Computed values

Task: estimate the r²SCAN+rVV10 result for MoO3Rb [#221].
Answer: enthalpy of formation -2.20 eV per atom

Q: What does r²SCAN+rVV10 give for Cd3HgIn8Se16 [#81]?
A: The enthalpy of formation is -0.68 eV per atom.

Task: estimate the r2SCAN result for Ba5O15Ru4 [#166].
Answer: enthalpy of formation -2.07 eV per atom

Q: What does r2SCAN give for C3NTi3V [#47]?
A: The enthalpy of formation is -1.14 eV per atom.

Task: estimate the r²SCAN+U result for Mo9O26 [P2/c].
Answer: enthalpy of formation -1.92 eV per atom
In experiments on Mo9O26 (phase not stated), the formation enthalpy is -6531 kJ/mol.

Q: What does HSE06 give for AgAlAs2Li4Se [#66]?
A: The enthalpy of formation is -0.84 eV per atom.

Q: What does HSE06 give for Al2Mg2O5 [#51]?
A: The enthalpy of formation is -3.00 eV per atom.

Q: What does r2SCAN give for N20Ti19 [#87]?
A: The enthalpy of formation is -1.91 eV per atom.

Task: estimate the r2SCAN result for Sb2O3 [Fd-3m].
Answer: enthalpy of formation -1.40 eV per atom
As measured, it has a formation enthalpy of -344.3 kcal/mol for Sb4O6 (senarmontite, 298 K).

Q: What does LDA give for HfLa7 [#225]?
A: The enthalpy of formation is 0.10 eV per atom.

Q: What does PBE0 give for Al4Br3I3P2 [#82]?
A: The enthalpy of formation is -0.88 eV per atom.

Task: estimate the HSE06 result for CuHfNSe [#166].
Answer: enthalpy of formation -1.13 eV per atom

Q: What does r²SCAN+rVV10 give for Rb2NaLiCa4I12 [C2/m]?
A: The enthalpy of formation is -1.72 eV per atom.

Task: estimate the r2SCAN result for Hf4N5 [#12].
Answer: enthalpy of formation -1.83 eV per atom

Q: What does r²SCANh give for RaBe2As2 [I4/mmm]?
A: The enthalpy of formation is -0.74 eV per atom.

Q: What does r2SCAN give for DyLa3Ni4 [#156]?
A: The enthalpy of formation is -0.25 eV per atom.

Task: estimate the r²SCAN+rVV10 result for GeTe2Y3 [#71].
Answer: enthalpy of formation -1.51 eV per atom

Q: What does r2SCAN give for pyrite-type CdS2 [#205]?
A: The enthalpy of formation is -0.49 eV per atom.

Q: What does r²SCAN+D4 give for Po2Zr [#164]?
A: The enthalpy of formation is -0.76 eV per atom.

Q: What does r²SCAN+rVV10 give for orthorhombic CsPbCl3 [Pnma]?
A: The enthalpy of formation is -1.83 eV per atom.

Q: What does r2SCAN give for half-Heusler BiCoZr?
A: The enthalpy of formation is -0.42 eV per atom.

Task: estimate the r2SCAN result for Hg2O4Si [#70].
Answer: enthalpy of formation -1.51 eV per atom

Task: estimate the HSE06 result for CaO4W [#88].
Answer: enthalpy of formation -2.67 eV per atom
In the lab, it shows a formation enthalpy of -1645 kJ/mol, or -2.842 eV/atom (298 K, Barin's thermochemical tables).

Q: What does r2SCAN give for CaMnSi [#129]?
A: The enthalpy of formation is -0.52 eV per atom.

Task: estimate the r2SCAN result for NTi2 [#227].
Answer: enthalpy of formation -1.37 eV per atom
In experiments on NTi2 (P42/mnm), the formation enthalpy is -397.4 kJ/mol (handbook value quoted as experimental).

Q: What does r2SCAN give for CuN2S2Zr2 [#160]?
A: The enthalpy of formation is -1.40 eV per atom.

Task: estimate the r²SCAN+rVV10 result for Os3AsP5 [Pmn21].
Answer: enthalpy of formation -0.54 eV per atom

Task: estimate the r²SCAN+rVV10 result for LiTlMg2Zn4S8 [Pmn21].
Answer: enthalpy of formation -1.08 eV per atom

Q: What does r2SCAN give for CCoMn4Sb4 [#87]?
A: The enthalpy of formation is -0.07 eV per atom.

Q: What does r²SCAN+rVV10 give for I4In4MgPbTe4 [#156]?
A: The enthalpy of formation is -0.66 eV per atom.

Task: estimate the r²SCAN+rVV10 result for B3NaTa [#166].
Answer: enthalpy of formation -0.45 eV per atom

Task: estimate the r2SCAN result for Ge3Sc3Ti2 [#63].
Answer: enthalpy of formation -0.75 eV per atom